monoclinic Co4NiIr3 (No. 12) by r2SCAN => C11 380 GPa, C12 199 GPa, C13 141 GPa, C22 309 GPa, C23 201 GPa, C33 360 GPa
LiCa2C3H (P4/mbm) by r2SCAN => electron effective mass for density of states calculations 2.1 mₑ, Nc at 300 K 7.7e+19 cm^-3, energy separation to the next conduction band 0.00 eV, hole mass 0.38 mₑ, hole DOS effective mass 0.47 mₑ, valence-band effective DOS at 300 K 8e+18 cm^-3
hexagonal Hf6ZrTi2 (No. 191) by r2SCAN => principal EFG component Vzz at the Zr site -3.23 ×10²¹ V/m², Zr-site field-gradient asymmetry parameter 0.00, absolute value of the nuclear quadrupole coupling constant of zirconium 13.8 MHz, highest nuclear quadrupole resonance frequency of zirconium 4.13 MHz, principal EFG component Vzz at the Ti site 0.19 ×10²¹ V/m², Ti-site field-gradient asymmetry parameter 0.00
RbTl2InBr4 (P2/m) by r²SCAN+rVV10 => Bader partial charge averaged over Rb sites 0.83 e, Bader partial charge averaged over Tl sites 0.67 e, Bader partial charge averaged over In sites 0.72 e, Bader partial charge averaged over Br sites -0.72 e
tetragonal Ti5Fe4Ni (No. 123) by r²SCAN+SOC => magnetization due to electron spin 0.12 T
tetragonal Mn3Pd4Ge (No. 139) by r2SCAN => density of electronic states at εF 0.31 per eV per atom
Y4PNS2 (P2/m) by r2SCAN => unscreened plasma frequency 3.92 eV, Fermi velocity vF (rms) 6.43 ×10⁵ m/s, resistivity–mean free path product (ρλ) 21.7 ×10⁻¹⁶ Ω m², ωp,min 3.62 eV, maximum Drude plasma frequency 4.22 eV, product of resistivity and electron mean free path along the most favourable axis 19.0 ×10⁻¹⁶ Ω m²
γ-bismuth triborate (No. 14) by r2SCAN => bulk-to-shear modulus ratio 1.29, speed of sound (longitudinal) 6.90 km/s, S-wave velocity VS 4.26 km/s, average acoustic velocity 4.70 km/s, T_Debye 670 K, amorphous limit of the lattice thermal conductivity 2.0 W m⁻¹ K⁻¹
tetragonal Ba2AuAl4Ge3 (No. 115) by r2SCAN => σ_abs/V for a small spherical nanoparticle in water at λ = 400–700 nm 14 μm²/μm³, σ_abs/V for a small spherical nanoparticle in water at λ = 700–1350 nm 4.7 μm²/μm³
rhombohedral BiNi2FeO6 (No. 146) by r²SCAN+U => electron effective mass m* 0.38 mₑ
rhombohedral Cs4Pm3TmS8 (No. 166) by r²SCAN+rVV10 shifted to the HSE06 gap (remark: 4f levels left out) => absorption threshold for vertical transitions at α = 1 μm⁻¹ 3.39 eV, calculated absorption edge offset above Eg 0.43 eV, absorption threshold for vertical transitions at α = 10 μm⁻¹ 3.60 eV, absorption coefficient at 589 nm from direct transitions 0.00 per μm, photovoltaic efficiency limit of a 0.5 μm film from direct optical transitions 1.7 %
BaB2O4 (Pbcn) by r2SCAN => C44 13.1 GPa, C55 14.8 GPa, C66 68.0 GPa
tetragonal Sr2Pt3AgZn4 (No. 115) by r2SCAN => partial DOS of Sr 4d states at EF per eV and Sr atom 0.39, partial DOS of Pt 5d states at EF per eV and Pt atom 0.18, partial DOS of Ag 4d states at EF per eV and Ag atom 0.043, partial DOS of Zn 3d states at EF per eV and Zn atom 0.008
monoclinic EuCdB5O10 (No. 14) by r2SCAN => effective hole mass along a direction tilted 17° from the normal to the a–b plane 13 mₑ, b-axis hole mass mh,b 18 mₑ, hole effective mass at 17° from the a axis 19 mₑ
HfTi2AlN (Cmcm) by r2SCAN => principal EFG component Vzz at the N site -0.62 ×10²¹ V/m², N-site field-gradient asymmetry parameter 0.03, absolute value of the nuclear quadrupole coupling constant of nitrogen 0.308 MHz, highest nuclear quadrupole resonance frequency of nitrogen 0.233 MHz
rhombohedral Mg2Ag4In3 (No. 166) by r2SCAN => σ_abs/V for a small spherical nanoparticle in water at λ = 400–700 nm 10 μm²/μm³, σ_abs/V for a small spherical nanoparticle in water at λ = 700–1350 nm 4.4 μm²/μm³
trigonal Ba2PtSn6 (No. 164) by r2SCAN => reflectance at a wavelength of 450 nm 55 %, reflectance at a wavelength of 550 nm 55 %, reflectance at a wavelength of 633 nm 57 %, reflectance at a wavelength of 650 nm 57 %
monoclinic Cs2SrFeBr6 (No. 12) by r²SCAN+U+rVV10 => conduction-band effective mass 2° off the bc-plane normal 25 mₑ
Ti3SeCl7 (P3) by r²SCAN+U+rVV10 => Ti 3d orbital occupancy per atom 2.5, Ti 3d-band center vs. VBM (occupied states) -2.45 eV, Se 4p orbital occupancy per atom 4.6, Se 4p-band center vs. VBM (occupied states) -1.87 eV, Cl 3p orbital occupancy per atom 5.4, Cl 3p-band center vs. VBM (occupied states) -3.62 eV
YIrPtSi2 (P4/nmm) by r2SCAN => L* 74, CIELAB red-green coordinate a* 0.00, b* 3, C* (CIELAB color) 3
monoclinic Cs6Cd2O5 (No. 8) by r²SCAN+rVV10 => electron effective mass at 11° from [101] 0.38 mₑ, me*[010] 0.45 mₑ, electron effective mass at 10° from [10−1] 0.61 mₑ
rhombohedral Y3O (No. 167) by r2SCAN => volume per atom 23 Å³ per atom
trigonal CsInVCl6 (No. 149) by HSE06 => calculated Eg^dir 2.95 eV
CaV2O4 (Fddd) by r²SCAN+U => volume per atom 12 Å³ per atom [measured: CaV2O4 (Pnma): volume 10.54 Å³/atom (diffraction)]
cubic V3Te (No. 223) by r2SCAN => C11 364 GPa, C12 104 GPa, C44 93.6 GPa
cubic ScMgZn4 (No. 216) by r2SCAN => C11 124 GPa, C12 62.7 GPa, C44 63.8 GPa
rhombohedral Na2TlAgBr6 (No. 146) by r²SCAN+rVV10 => electron effective mass for density of states calculations 0.48 mₑ, Nc at 300 K 8.3e+18 cm^-3, energy separation to the next conduction band 4.17 eV, hole mass 1.7 mₑ, hole DOS effective mass 5.3 mₑ, valence-band effective DOS at 300 K 3.1e+20 cm^-3
CuFeS4 (P2/m) by HSE06 => largest magnitude of the magnetisation integrated over one Fe-centred atomic sphere 0.27 μ_B, largest magnitude of the magnetisation integrated over one Cu-centred atomic sphere 0.18 μ_B
trigonal RbTlPtF6 (No. 149) by r²SCAN shifted to the HSE06 gap => ordinary refractive index at 589 nm 1.62, index of refraction for c-polarized light (589 nm) 1.59
Ta2NbRu (P4/mmm) by r2SCAN => imaginary part of the interband dielectric function at 0.5 eV 68, imaginary part of the interband dielectric function at 0.75 eV 61, imaginary part of the interband dielectric function at 1 eV 41, imaginary part of the interband dielectric function at 1.25 eV 33, imaginary part of the interband dielectric function at 1.5 eV 33, imaginary part of the interband dielectric function at 2 eV 38
Nb2CrRh (P4/mmm) by r2SCAN => L* 83, CIELAB red-green coordinate a* 0.00, b* 4, C* (CIELAB color) 4
monoclinic Pt3Bi2Sb2 (No. 14) by r2SCAN => density of electronic states at εF 0.40 per eV per atom